Computed values

| formula | space group | case | theory | remark | calculated band gap Eg [eV] | lab value |
|---|---|---|---|---|---|---|
| rutile SnO2 | - | (001) biaxial strain, ε∥ = +1.6%, ε⊥ = 0 | PBE | - | 0.43 | unstrained SnO2 (tetragonal, P42/mnm): band gap 3.6 eV |
| monoclinic Sn4S5Se3 | Cm | P = 4 GPa | HSE06 | - | 0.98 | SnS1.25Se0.75 (alloy, P-3m1) at ambient pressure: optical gap 1.71 eV (300 K, piezoreflectance) |
| rhombohedral SnHfZn2O6 | R3 | +1.6% isotropic strain within the (10-10) plane | HSE06@PBE | - | 4.15 | - |
| Mo3InTe3 | P63/m | +2% uniaxial strain along [11-20] | HSE06 | - | 0.00 | unstrained Mo3InTe3 (P63/m): band gap 0 eV (a metal, no gap) |
| TiTaCSi | R3m | at 3 GPa | LDA | - | 0.00 | - |
| Ga2TeSe | - | 2D sheet, +1.5% uniaxial strain along the shortest lattice vector | HSE06 | - | 1.90 | - |
| hexagonal InB2N3 | P63/mcm | - | LDA | - | 2.25 | - |
| rhombohedral Ti3WHfC5 | R3m | -0.5% isotropic strain within the (0001) plane | PBE | - | 0.00 | - |
| Fe3NiB2 | Fmm2 | -1% biaxial strain in the (001) plane | LDA | - | 0.00 | - |
| Ti2S3Se | - | 2D sheet | HSE06 | - | 0.47 | - |
| rhombohedral FeRuBi2O6 | R3 | -0.8% isotropic strain within the (0001) plane | PBE | - | 0.00 | - |
| ZnCl2 | - | 2D sheet | WC | - | 4.97 | - |
| monoclinic Zr5C2N3 | C2/m | uniaxial [100] strain of +1.5% | LDA | - | 0.00 | - |
| rock-salt AlN | - | - | MS2 | - | 5.11 | AlN (wurtzite, P63mc): band gap 6.2 eV (300 K, direct) |
| orthorhombic GeO2 | Pccn | - | rSCAN | - | 3.93 | GeO2 (rutile, P42/mnm): band gap 4.68 eV (10 K, optical absorption) |
| hexagonal Ag5Co3Ru2 | P-6m2 | - | PBE | - | 0.00 | - |
| trigonal SiSn | P3m1 | - | HSE06@PBE | - | 0.84 | - |
| CsCl-type ZnAu | - | shear strain of +4.5% between the [001] and [110] directions | PBE | - | 0.00 | unstrained ZnAu (CsCl type, Pm-3m): band gap 0 eV (a metal, no gap) |
| tetragonal CuSn2CdO4 | P4mm | - | r2SCAN | - | 0.00 | - |
| hexagonal Co6ZrGe6 | P6/mmm | -0.8% isotropic strain within the (11-20) plane | r2SCAN | - | 0.00 | - |
| tetragonal CoMnK2F6 | P4/mmm | - | r2SCAN | not the ground state | 0.00 | - |
| trigonal GaIn3Se4 | P3m1 | - | HSE06@PBE | - | 0.87 | - |
| trigonal Zn2GeSe3 | P3m1 | - | rev-vdW-DF2 | - | 0.84 | - |
| Hf2ZrTi3H6 | Pm | +2.4% uniaxial strain along [001] | LDA (VWN) | - | 0.00 | - |